DFT-PBE run on BeCdSeTe in P3m1 finished: hole effective mass m_h* harmonically averaged over directions = 0.296 m0
DFT-PBEsol run on CoMo2NiSi8 in P2/m finished: DOS within ~0.4 eV of E_F = 0.347 states/eV per atom
PBE0 run on AlCl3 in C2/m, +0.5% uniaxial strain along [010] finished: calculated band gap E_g = 7.34 eV
PET-OMAD-S+D3(BJ) (machine-learned potential) run on Cs2Pt3S2Se2 in Fmm2 finished: ΔH_f = -0.72 eV/atom
PET-OMat-S (machine-learned potential) run on In2N7Sc5 in C2/m, C2/m order with 48% unlike pairs finished: ΔH_f = -1.30 eV/atom
DFT-PBE run on Ge13Sn in Cm finished: min. Sn–1NN distance = 2.620 Å, longest Sn–X distance (X = first-shell neighbor) = 2.656 Å
CHGNet 0.3.0 (machine-learned potential) run on O3PV in R3m (remark: not the ground state; doubtful: it relaxed to a cell whose proportions differ from the given one's by over 8%) finished: elastic stiffness c11 = 87.47 GPa, elastic stiffness c12 = 66.95 GPa, elastic stiffness c13 = 33.83 GPa, elastic stiffness c33 = 65.65 GPa, elastic stiffness c44 = -2.40 GPa, highest zone-center phonon frequency of the computed cell = 725.9 1/cm
DFT-PBEsol run on δ-NNb finished: DOS within ~0.2 eV of E_F = 0.482 states/eV per atom, avg. Fermi velocity v_F = 8.530 10⁵ m/s
rev-vdW-DF2 run on As2CrNiSe6 in C2, at 4 GPa finished: magnetic moment per atom = 0.20 μB/atom
PET-MAD-S 1.6 (machine-learned potential) run on K4AsF in R-3m finished: bulk modulus B = 19 GPa
vdW-DF-cx run on LiPdPt6 in P4/mmm finished: DOS within ~0.2 eV of E_F = 1.072 states/eV per atom
HSE06@PBE run on ordered Sn0.75Ge0.25O in Cm finished: calculated band gap E_g = 2.26 eV
CHGNet 0.3.0 (machine-learned potential) run on TeZn in R3m finished: mean atomic volume = 29.7 Å³/atom; vs lab value: TeZn (F-43m): volume = 28.08 Å³/atom (diffraction)
DFT (LDA) run on BiSb3Se3Te3 in R3m, -1.5% biaxial strain in the (001) plane (remark: doubtful: the gap is so narrow that the bands may be crossed or inverted) finished: calculated direct band gap = 0.154 eV
PW91 run on PtSe2, sheet, on the lattice of ZrSe2 (remark: without LO-TO splitting) finished: highest phonon wavenumber at q = 0 (without LO–TO splitting) = 221 1/cm
GFN1-xTB (tight binding) run on MoSe7TeW3 in P3m1 finished: lowest optical-branch frequency at the BZ center (negative for an imaginary mode) = 15.76 1/cm